{"compound": "Ge₃Si₃N₈", "space_group": "Imm2, #44", "system": "+0.75% axial strain in the [100] direction", "method": "PBE0@PBE", "calculated band gap [eV]": 3.93}
{"compound": "Ga₂SeS", "space_group": "Pmn2₁, #31", "method": "HSE06@PBE", "calculated band gap [eV]": 2.34}
{"compound": "SnGeSSe", "space_group": "Pmc2₁, #26", "system": "(001) biaxial strain, ε = -1%", "method": "rev-vdW-DF2", "calculated band gap [eV]": 0.37}
{"compound": "Mo₂W₂S₇Se", "space_group": "Pm, #6", "system": "(001) biaxial strain, ε = -1.5%", "method": "PBE+D3(BJ)", "calculated band gap [eV]": 0.83}
{"compound": "Cu3TaSe4", "space_group": "P-43m", "system": "on the lattice of Cu3TaS4", "method": "WC", "calculated band gap [eV]": 1.49, "expt.": "unstrained Cu3TaSe4 (P-43m): band gap = 2.43 eV (powder, optical absorption)"}
{"compound": "lithium indium oxide (LiInO₂)", "space_group": "R3̄m, #166", "method": "HSE06@PBE", "calculated band gap [eV]": 3.88, "expt.": "LiInO2 (I41/amd): optical gap = 4.0 eV (from a Tauc plot, at an unstated temperature, by diffuse reflectance, on a powder)"}
{"compound": "magnesium germanium nitride (MgGeN₂)", "space_group": "R3m, #160", "system": "P = 15 GPa", "method": "HSE06", "calculated band gap [eV]": 1.90, "expt.": "MgGeN2 (Pna21): band gap = 4.28 eV (film, optical transmittance)"}
{"compound": "ZrHf₃O₈", "space_group": "I4̄2m, #121", "method": "HSE06@PBE", "calculated band gap [eV]": 6.41}
{"compound": "GaAlCu₂O₄", "space_group": "P312, #149", "method": "SCAN", "calculated band gap [eV]": 1.73, "expt.": "CuAl0.5Ga0.5O2 (alloy, R-3m): band gap = 2.84 eV (optical absorption)"}
{"compound": "AlRuNb₄C₂", "space_group": "P3̄m1, #164", "system": "+4.5% [0001]/[112̄0] shear strain", "method": "r2SCAN", "calculated band gap [eV]": 0.00}
{"compound": "mercuric iodide (HgI₂)", "system": "free-standing 2D crystal, using the CdI₂ cell parameters", "method": "r2SCAN", "calculated band gap [eV]": 1.71}
{"compound": "MoWS₃Se", "space_group": "P3m1, #156", "system": "(0001) biaxial strain, ε = -0.8%", "method": "HSE06@PBE", "calculated band gap [eV]": 1.05}
{"compound": "wurtzite boron arsenide", "space_group": "P6₃mc, #186", "method": "PBEsol", "calculated band gap [eV]": 1.02, "expt.": "BAs (F-43m): band gap = 1.8 eV (approximate value)"}
{"compound": "WMoSe4", "space_group": "P-3m1", "system": "+4.5% biaxial strain in the (0001) plane, other dimensions held", "method": "PBE0@PBE", "calculated band gap [eV]": 1.60, "expt.": "Mo0.5W0.5Se2 (monolayer, P63/mmc): optical gap = 1.63 eV (monolayer, 12 K, photoluminescence)"}
{"compound": "ZnIn2Te4", "space_group": "I-4", "system": "at 6 GPa", "method": "HSE06@PBE", "calculated band gap [eV]": 1.18, "expt.": "ZnIn2Te4 (I-4) at ambient pressure: band gap = 1.4 eV (roughly, a direct gap, at an unstated temperature, by optical absorption)"}
{"compound": "MoGaAs", "space_group": "I4mm", "system": "+1.6% biaxial strain in the (110) plane, other dimensions held", "method": "PW91", "calculated band gap [eV]": 0.00}
{"compound": "Ir₃RhO₈", "space_group": "Cmmm, #65", "system": "+3.38% [001]/[010] shear strain", "method": "PBE", "calculated band gap [eV]": 0.00}
{"compound": "titanium orthosilicate (TiSiO₄)", "space_group": "Cmmm, #65", "system": "using the SiGeO₄ cell parameters", "method": "HSE06", "calculated band gap [eV]": 2.70}
{"compound": "GaInP₂", "space_group": "P3m1, #156", "method": "HSE06@PBE", "calculated band gap [eV]": 1.40, "expt.": "GaInP2 (phase not stated): band gap = 1.83 eV (p-type)"}
{"compound": "calcite-type zinc carbonate", "system": "-1.2% axial strain in the [0001] direction", "method": "GLLB-SC", "calculated band gap [eV]": 6.49}
{"compound": "ZnMg₅O₆", "space_group": "C2/m, #12", "system": "+2% (001) biaxial strain, out-of-plane dimension fixed", "method": "PBE", "calculated band gap [eV]": 3.19}
{"compound": "Al₃GaSb₂As₂", "space_group": "Pm, #6", "system": "+1% axial strain in the [010] direction", "method": "r2SCAN", "calculated band gap [eV]": 0.67}
{"compound": "PbSiC₂", "space_group": "P4̄m2, #115", "method": "r²SCAN0", "calculated band gap [eV]": 2.52}
{"compound": "Zr4In2BO", "space_group": "P-3m1", "system": "on the lattice of Ti4In2BO", "method": "AM05", "calculated band gap [eV]": 0.00}
{"compound": "B20 RuGe", "method": "PBEsol", "remark": "doubtful: the gap is so narrow that the bands may be crossed or inverted", "calculated band gap [eV]": 0.14, "expt.": "band gap = 0.15 eV (B20 cubic, ceramic, electrical resistivity)"}
{"compound": "yttrium monotelluride (YTe)", "space_group": "P6₃/mmc, #194", "method": "r2SCAN", "calculated band gap [eV]": 0.00, "expt.": "YTe (Fm-3m): band gap = 0 eV (a metal, no gap)"}
{"compound": "hexagonal gallium(II) sulfide", "system": "(0001) biaxial strain, ε = +1%", "method": "optB86b-vdW", "calculated band gap [eV]": 1.29, "expt.": "unstrained GaS (layered hexagonal, P63/mmc): band gap = 2.52 eV (photoconductivity spectroscopy)"}
{"compound": "Sn₂PbO₃", "space_group": "P4/nmm, #129", "method": "PBE0@PBE", "calculated band gap [eV]": 1.48}
{"compound": "rhenium trioxide (ReO₃)", "space_group": "P6₃22, #182", "method": "PBE", "calculated band gap [eV]": 0.00, "expt.": "ReO3 (phase not stated): band gap = 0 eV (metallic, no gap)"}
{"compound": "HgCdS₂", "space_group": "P4̄m2, #115", "system": "using the CdHgSe₂ cell parameters", "method": "r²SCANh", "calculated band gap [eV]": 0.97}
{"compound": "WMoSi4", "space_group": "P2", "system": "+3% biaxial strain in the (001) plane, other dimensions held", "method": "r2SCAN", "remark": "doubtful: so small a gap may close between the k-points", "calculated band gap [eV]": 0.05}
{"compound": "MoWS₂Se₂", "space_group": "P6̄m2, #187", "system": "(0001) biaxial strain, ε = +3%", "method": "GW (G₀W₀@LDA)", "remark": "doubtful", "calculated band gap [eV]": 0.39, "expt.": "MoWS2Se2 (alloy, P63/mmc): optical gap = 1.74 eV (nanostructure, UV-Vis absorbance)"}